Computed values

BaCaTi2O6 in P4mm / rigid-ion Morse (force field) (remark: doubtful) / Hill-averaged shear modulus GH 90.98 GPa / Young's modulus (Voigt–Reuss–Hill average) 231.2 GPa / elastic constant C11 247.6 GPa / elastic constant C12 137.1 GPa / elastic constant C13 125.2 GPa / elastic constant C33 243.5 GPa
TaNb2AsP2 in Cm, +1% strain applied along the [100] axis / PET-OMat-S (machine-learned potential) / V/N 17 A^3/atom
GeSi4C5 in P3m1 / HSE06+D3(BJ) / theoretical bandgap 2.3 eV
CoPt in Imm2 / EAM (force field) (remark: without LO-TO splitting) / highest optical phonon frequency at Γ 251 cm-1
RbMg2AsSe in I-4m2, (001) plane strained biaxially by -1.5% / DFT (PBEsol) / theoretical smallest valence-to-conduction band gap at the same k-point 0.801 eV
PbSi7 in I-42m / r2SCAN+rVV10 / V/N 22 A^3/atom
Sr2Cu3O5 in Immm, -1% biaxial strain in the (100) plane / PET-OMAD-S (machine-learned potential) / ΔE vs. the undeformed cell 2.483 meV per atom / direction-averaged in-plane stress σip (positive for tension) -3.280 GPa
AlTaO4 in P2/c / revPBE (remark: doubtful: it includes the strain energy of another functional's geometry) / formation enthalpy -2.7 eV atom⁻¹
VNbC2 in P-6m2 / DFT (PBE) / crystallographic density Dx 5.795 g/cm³ / ⟨dNN⟩ 2.081 Å / length of lattice vector a 3.604 Å / length of lattice vector c 4.276 Å / mean bond length between the Nb site and its 5 nearest neighbours 2.104 Å
GeSiO4 in Cc, (001) plane strained biaxially by -0.8% / MACE-MPA-0 (machine-learned potential) / ΔE vs. the undeformed cell 0.466 meV per atom / direction-averaged in-plane stress σip (positive for tension) -0.572 GPa
YB4 in P4/mbm / PET-MAD-S 1.6 (machine-learned potential) / V/N 10 A^3/atom; vs experimental value: volume 10.16 Å³/atom (diffraction)
LiNbNCl in P-6m2, (0001) plane strained biaxially by +2.4% / r2SCAN+D3(BJ) / density of states within about 0.2 eV of the Fermi energy 0.513 states/eV per atom / ΔE vs. the undeformed cell 16.58 meV per atom / direction-averaged in-plane stress σip (positive for tension) 8.211 GPa
TiS in P63/mmc / MACE-MPA-0 (machine-learned potential) / formation enthalpy -1.5 eV atom⁻¹; vs experimental value: formation enthalpy -65 kcal/mol (298 K)
TiMoSi4 in F222 / DFT (PBE) / V/N 14 A^3/atom
LiAg2CuSe2 in P-6m2 / PET-OMAD-S (machine-learned potential) / lowest Γ-point phonon frequency excluding acoustic modes (imaginary reported as negative) -73.93 cm-1
GeTiO3 in Pm-3m / TPSS (remark: doubtful) / directional harmonic mean hole mass ⟨1/mh*⟩⁻¹ 1.443 mₑ
Ge2SSe, sheet, +2% biaxial strain in its plane / HSE06@PBE / theoretical bandgap 1.7 eV
Si5GeP8 in Pm / DFT (PBEsol) / V/N 20 A^3/atom
HfZr3O8 in Pmm2, +1.5% biaxial strain in the (010) plane, other dimensions held / SevenNet-l3i5 (machine-learned potential) / ΔE vs. the undeformed cell 5.177 meV per atom / direction-averaged in-plane stress σip (positive for tension) 4.532 GPa
hexagonal MnNiGe in P63/mmc, -3% biaxial strain in the (0001) plane, other dimensions held / SevenNet-l3i5 (machine-learned potential) / ΔE vs. the undeformed cell 34.06 meV per atom / direction-averaged in-plane stress σip (positive for tension) -16.43 GPa
SrCaZrTiO6 in P4/n, +2.4% strain applied along the [110] axis / DFT (PBE) / V/N 13 A^3/atom
ScInN2 in P4/mmm / RPBE+SOC / V/N 13 A^3/atom
Zr2PbSiO8 in I-4m2, +2.4% uniaxial strain along [001], other dimensions held / PBE0@PBE / theoretical bandgap 4.3 eV
TaSiC2 in R3m / DFT (PBE) / V/N 13 A^3/atom